DFT results

hybrid DFT (HSE06) gives YRhPdIn (space group F-43m) a computed band gap of 0.00 eV.
DFT-LDA predicts that Cd2SnSiBi4 (space group I-4) has an average DOS within approximately ±0.4 eV of the Fermi level of 0.172 states/eV per atom, a G_Hill of 16.76 GPa, a polycrystalline Young's modulus (Hill) of 44.49 GPa, a second-order elastic constant C11 of 58.48 GPa, a second-order elastic constant C12 of 35.90 GPa and a second-order elastic constant C13 of 35.72 GPa.
hybrid DFT (HSE06) gives Nb2Mn3Si (space group R-3m) (remark: doubtful: the cells may be in different spin or electronic states, so their differences needn't come from the stated change) a net magnetization of 1.33 μB/atom.
DFT (r2SCAN) predicts that V2W3C5 (space group Amm2) has a room-temperature resistivity of 38.1 μΩ·cm.
HISS gives MnAlPb (space group I4mm) (remark: doubtful: it relaxed to a cell whose proportions differ from the given one's by over 8%) a computed band gap of 0.00 eV.
HSEsol gives Mn2CuGe (space group P4/mmm) (remark: doubtful: it relaxed to a cell whose proportions differ from the given one's by over 8%) a second-order elastic constant C13 of 80.39 GPa, a second-order elastic constant C33 of 133.8 GPa, a second-order elastic constant C44 of 71.24 GPa, a maximum local spin moment of 4.269 μ_B, a Poisson's ratio ν_H in the Hill approximation of 0.265 and a speed of sound (longitudinal, polycrystalline) of 4.767 km/s.
DFT (PBEsol) predicts that MnCo2AgN (space group P4/mmm) (remark: without LO-TO splitting) has a top zone-centre optical mode of 550 cm⁻¹.
DFT (r2SCAN) gives Ca3MgTe4 (space group Pm-3m) a bulk modulus B_0 of 42 GPa.
PET-OMat-S (machine-learned potential) predicts that NdInOSe2 (space group P4/nmm) (external pressure of 4.5 GPa) has a volume of 21.5 Å3/atom.
OFR2 gives ZrRuRh2B (space group P4/mmm) an average DOS within approximately ±0.2 eV of the Fermi level of 0.591 states/eV per atom.
r2SCAN+rVV10 gives FeNi2Te3 (space group R-3c) a formation energy per atom of -0.07 eV atom⁻¹.
DFT-LDA gives W4Se5STe2 (space group P1) a hole effective mass m_h* harmonically averaged over directions of 0.947 m0.
DFT (r2SCAN) gives W4Ru3 (space group R3m) (using the W4Mo3 cell parameters) an average DOS within approximately ±0.2 eV of the Fermi level of 0.851 states/eV per atom.
hybrid DFT (HSE06) predicts that NiCuAl2 (space group R3m) has a volume of 12.9 Å3/atom.
PET-OMat-S+D3(BJ) (machine-learned potential) gives ordered CaSe0.8Te0.2 (space group Immm) a G_Hill of 32.67 GPa, a polycrystalline Young's modulus (Hill) of 80.27 GPa, a Poisson's ratio ν_H in the Hill approximation of 0.228, a speed of sound (longitudinal, polycrystalline) of 4.801 km/s, a transverse wave speed c_T in a polycrystalline solid of 2.848 km/s and a Debye characteristic temperature from elastic data of 314.8 K.
mTASK predicts that β-GaSe (space group P63/mmc) (+0.75% uniaxial strain along [1-100]) has a computed band gap of 2.27 eV. In the lab, unstrained GaSe (hexagonal, P63/mmc) shows a band gap of 2.04 eV.
HSE06@PBE gives α-LiFeO2-type lithium indium oxide a computed E_g (direct) of 4.011 eV.
MACE-MPA-0 (machine-learned potential) predicts that Ca2O2Cl3 (space group C2/m) (-3% axial strain in the [100] direction) (remark: doubtful: it relaxed to a cell whose proportions differ from the given one's by over 8%) has a strain energy E_s of 2.139 meV per atom and a uniaxial stress (+ tensile, − compressive) of -0.968 GPa.
PET-OMAD-S (machine-learned potential) gives Pb4SSe2Te (space group R3m) (at 1.5 GPa) a volume of 28.1 Å3/atom.
DFT (PBEsol) predicts that ordered Na0.5K0.5F (space group R-3m) has a lowest zone-center optical phonon frequency (negative if imaginary) of 135.1 cm⁻¹, a mean high-frequency relative permittivity of 1.991, a polarization-averaged long-wavelength refractive index of 1.411 and a signed birefringence (n_ε − n_ω) of 0.001.
vdW-DF-cx gives La3InO (space group P4/mmm) an average DOS within approximately ±0.2 eV of the Fermi level of 0.802 states/eV per atom.
MS2 predicts that Mg3YCu4 (space group P4/mmm) has an average DOS within approximately ±0.2 eV of the Fermi level of 0.476 states/eV per atom.
DFT (r2SCAN) predicts that Ti2Ni (space group I4/mmm) (+2.4% biaxial strain in the (001) plane) has a volume of 14.7 Å3/atom. In experiments on unstrained Ti2Ni (Fd-3m), the volume is 15.11 Å³/atom (diffraction).
DFT (r2SCAN) predicts that Cs4AuHCl2 (space group P2/m) (+1.5% uniaxial strain along [010]) has a strain energy E_s of 0.297 meV per atom and a uniaxial stress (+ tensile, − compressive) of 0.150 GPa.
DFT (r2SCAN) predicts that Cd4LaY (space group F-43m) (using the Mg4LaY cell parameters) has an average DOS within approximately ±0.2 eV of the Fermi level of 0.835 states/eV per atom.
SevenNet-0 (machine-learned potential) predicts that strontium hexafluorotitanate (space group Fm-3m) has a formation energy per atom of -3.63 eV atom⁻¹.
r2SCAN+SOC gives TaTi2W2Mo (space group Amm2) an average DOS within approximately ±0.2 eV of the Fermi level of 0.985 states/eV per atom.
hybrid DFT (HSE06) gives In2CO (space group I-42d) a lowest zone-center optical phonon frequency (negative if imaginary) of 103.8 cm⁻¹.
PET-OMAD-S (machine-learned potential) predicts that Be2Sn2PAs3 (space group C2) (biaxial ε_∥ = +1.5%, (001) plane) has a strain energy E_s of 3.477 meV per atom and a ⟨σ_∥⟩ (tension positive) of 1.733 GPa.
HSE03 predicts that Sr2Ni4SiGe3 (space group Amm2) has an average DOS within approximately ±0.4 eV of the Fermi level of 0.470 states/eV per atom and an excess enthalpy over a mechanical mixture of I4/mmm SrNi2Si2 and I4/mmm SrNi2Ge2 of -2.210 meV per atom.
DFT (PBEsol) gives La4Ti3O12 (space group R-3) (biaxial ε_∥ = +1.5%, (0001) plane) a static relative permittivity of 78.4.
DFT (r2SCAN) gives Na2YScSeS3 (space group Pm) (remark: without LO-TO splitting) a top zone-centre optical mode of 300 cm⁻¹.